DFT results

[r2SCAN+D3(BJ)] BiTeBr in P21/m, No. 11: volume = 36.1 Å³/atom
[LDA] Sn3S2Se4 in P-3m1, +3% biaxial strain in the (0001) plane: computed smallest direct gap = 0.560 eV
[PBEsol] Ca2AuO2Br in R-3m: energy of formation = -2.13 eV/atom
[r2SCAN] Ag2Li2SrP2 in R-3m, No. 166: energy of formation = -0.65 eV/atom
[MACE-MPA-0 (machine-learned potential)] Sc2BiSbO8 in Immm, No. 71: volume = 12.8 Å³/atom
[r2SCAN] Zn3WN4 in I-42m, No. 121, under biaxial strain of -1% in the (100) plane: computed smallest direct gap = 2.588 eV
[vdW-DF-C09] KLaPo2 in P63/mmc: lowest optical phonon at the zone centre (negative if imaginary) = 23.93 cm⁻¹
[HSE06] KLiGeCl6 in F-43m, No. 216: computed band gap = 3.31 eV
[PET-OMat-S (machine-learned potential)] Co2NiAl in P4/mmm, No. 123, -2% uniaxial strain parallel to [110]: volume = 11.3 Å³/atom
[r2SCAN] TeO2 in Fdd2, No. 43 (remark: doubtful: it relaxed to a cell whose proportions differ from the given one's by over 8%): volume = 15.8 Å³/atom; vs lab value: TeO2 (P41212): volume 14.70 Å³/atom (diffraction)
[GW (G0W0@r2SCAN)] Na2MnSnSe4 in I-4, No. 82: computed band gap = 2.26 eV
[r2SCAN] ordered Ga0.4Al0.6As in R3m, No. 160, at the lattice parameters of Ga2Al3P5: computed band gap = 1.46 eV